DFT results

Q: What does DFT-r2SCAN give for monoclinic ZrTiNb₄N₆ (space group No. 5) (+0.8% biaxial strain parallel to (001))?
A: The electronic DOS in a window of about ±0.4 eV centered on the Fermi energy is 0.365 states/eV per atom, the E_strained − E_unstrained is 1.862 meV atom⁻¹ and the average of the two in-plane principal stresses (tension taken as positive) is 3.531 GPa.

Task: estimate the DFT (LDA) result for body-centered cubic Ti (remark: doubtful: the cell is unstable against strain in DFT).
Answer: elastic tensor component C11 110.3 GPa, elastic tensor component C12 123.4 GPa and elastic tensor component C44 33.24 GPa

Q: What does PET-OMAD-S (machine-learned potential) give for rhombohedral Pb₂Zn₂SeTe₃ (space group No. 160)?
A: The cell volume per atom is 33.9 Å³/atom.

Q: What does DFT (LDA) give for CdCl2 (space group R-3m)?
A: The cell volume per atom is 23.0 Å³/atom.
In experiments on it, the volume is 24.94 Å³/atom (diffraction).